DFT results

[PBE] CoNi₃Si₈ [No. 221], Si-site Al (Al_{Si}), 1 out of 16: unit-cell parameter a = 5.413 Å, mean dopant–neighbour distance over the 4 closest atoms = 2.387 Å, change in cell volume per atom = 0.439 %
[LDA] germanium dioxide, film with its surfaces parallel to the (101) planes, around 7 Å in thickness: unit-cell parameter a = 4.384 Å, b-axis lattice constant = 5.241 Å, nearest-neighbor distance averaged over all atoms = 1.836 Å, distance between the outermost atomic planes = 6.391 Å
[PBEsol] rutile molybdenum dioxide [No. 136]: unit-cell parameter a = 4.616 Å, c = 3.159 Å, density ρ = 6.313 g/cc, nearest-neighbor distance averaged over all atoms = 1.991 Å, smallest interatomic separation = 1.991 Å [lab value: a = 4.847, c = 2.814 Å (diffraction); MoO2 (P21/c): density 6.47 g/cm³ (given as specific gravity)]
[PBE] YSc₂In₂N₅ [No. 166], In-site Al (Al_{In}), 1 out of 6: unit-cell parameter a = 3.306 Å, c = 39.51 Å, mean dopant–neighbour distance over the 6 closest atoms = 2.196 Å, change in cell volume per atom = -2.303 %
[PBEsol] TiIrO₄ [No. 65], O-site N (N_{O}) (next to 1 Ir and 2 Ti), 1 out of 16: unit-cell parameter a = 6.430 Å, b-axis lattice constant = 6.467 Å, c = 3.062 Å, mean dopant–neighbour distance over the 3 closest atoms = 1.939 Å, change in cell volume per atom = 0.340 %
[r²SCAN] MoAl₅ [No. 167], Al-site Ga (Ga_{Al}) (next to 9 Al and 3 Mo), Ga doping level: 3.33%: unit-cell parameter a = 4.907 Å, c = 26.18 Å, mean dopant–neighbour distance over the 12 closest atoms = 2.786 Å, change in cell volume per atom = 0.018 %
[PBE] Mg₃ZnO₄ [No. 12]: unit-cell parameter a = 10.01 Å, b-axis lattice constant = 3.022 Å, c = 5.228 Å
[PBE] boron arsenide, B-site Ge (Ge_{B}) in a sheet, 1 out of 16: unit-cell parameter a = 3.404 Å, distance between the outermost atomic planes = 1.431 Å, mean dopant–neighbour distance over the 3 closest atoms = 2.454 Å, ΔA_atom/A_atom = 0.798 %
[PBE+D3(BJ)] Bi3SbTe6 [Pm]: unit-cell parameter a = 7.552 Å, b-axis lattice constant = 4.355 Å, c = 10.39 Å, density ρ = 7.579 g/cc, nearest-neighbor distance averaged over all atoms = 3.066 Å, ∠(a, c) of the conventional cell = 104.0 °
[r²SCAN] InGaAl₄As₆ [No. 3]: unit-cell parameter a = 5.752 Å, b-axis lattice constant = 5.754 Å, c = 9.055 Å
[PBE] In₃Ga₂AsSb₄ [No. 160]: unit-cell parameter a = 4.515 Å, c = 55.27 Å, density ρ = 5.340 g/cc, nearest-neighbor distance averaged over all atoms = 2.705 Å, smallest interatomic separation = 2.499 Å
[PBE+D3(BJ)] titanium disulfide [No. 164]: unit-cell parameter a = 3.357 Å, c = 5.517 Å [lab value: a = 3.411 Å (powder X-ray diffraction)]
[r²SCAN] GeSi₂N₄ [No. 160], N-site C (C_{N}) (site 3 of 4), 1 out of 16: unit-cell parameter a = 5.578 Å, c = 13.86 Å, mean dopant–neighbour distance over the 4 closest atoms = 1.951 Å, change in cell volume per atom = 1.142 %
[PBE] CuAu-ordered GaAlN₂, N-site Si (Si_{N}), Si doping level: 6.25%: unit-cell parameter a = 3.217 Å, c = 4.556 Å, mean dopant–neighbour distance over the 4 closest atoms = 2.277 Å, change in cell volume per atom = 5.251 %
[PBEsol] CdZnO₂ [No. 160], Cd-site Ga (Ga_{Cd}), 1 out of 7: unit-cell parameter a = 3.351 Å, c = 16.70 Å, mean dopant–neighbour distance over the 4 closest atoms = 1.870 Å, change in cell volume per atom = -1.887 %
[PBEsol] SnSeO₄ [No. 62], Sn-site Bi (Bi_{Sn}), 1 out of 4: unit-cell parameter a = 8.440 Å, b-axis lattice constant = 5.977 Å, c = 7.215 Å, mean dopant–neighbour distance over the 4 closest atoms = 2.347 Å, change in cell volume per atom = -2.118 %